1. CaZnO2 in Pmc21: an optimally tuned hybrid (PBE-based, with a spin-orbit correction) calculated excess of the least direct gap over the band gap, by the optimally tuned hybrid 0.02 eV
2. Bi2MoO6 in Cmce: r²SCAN net magnetic moment 0.00 μB per atom
3. thortveitite-type Mg2P2O7: HSE06 volume 10.7 Å³ per atom [experiment: volume = 10.69 Å³/atom (diffraction)]
4. ZnZrCl6 in P-31c: r2SCAN+rVV10 electrons' distance to the next band at their edge 0.08 eV, holes' least distance to the next band, among the states near their edge 0.00 eV, hole mass in the lightest direction 4.29 mₑ, hole mass in the heaviest direction 15.04 mₑ, distance from the holes' edge to the other spin's 0.00 eV, holes' distance to the next band at their edge 0.00 eV
5. HfZr4N in C2/c, (111) surface: r²SCAN surface energy 1.91 J/m²
6. Y5BS4 in I4/m: r²SCAN calculated band gap 0.00 eV
7. Zr4Pt2N in Fd-3m: r2SCAN+rVV10 density 10.52 g/cm³, energy above competing phases -2 meV/atom, cohesive energy 7.18 eV/atom, states at Fermi level 0.20 per eV per atom
8. Sc3AlO6 in Cmc21, temperature: 300: Boltzmann equation in the hybrid HSE06 mean lattice thermal conductivity at 300 K by the Boltzmann equation in HSE06 3.64 W/(m K), lattice thermal conductivity in its worst direction at 300 K by the Boltzmann equation in HSE06 2.34 W/(m K), ratio of the best direction's lattice thermal conductivity to the worst's at 300 K by the Boltzmann equation in HSE06 2.06, mean width of the phonons, as a share of their frequency, at 300 K by the Boltzmann equation in HSE06 2.99 %, share of the lattice thermal conductivity that is tunnelling between modes at 300 K by the Boltzmann equation in HSE06 23.23 %
9. NaLaScSbO6 in P21: HSE06 net magnetic moment 0.00 μB per atom
10. Ti2VMo2 in R-3m: r2SCAN+rVV10 (remark: the magnetic order is undecided) net magnetic moment 0.12 μB per atom
11. KNaSO4 in P3m1: HSE06 calculated band gap 7.22 eV
12. Sc2AsSe in P63/mmc: r2SCAN+rVV10 bulk modulus 92 GPa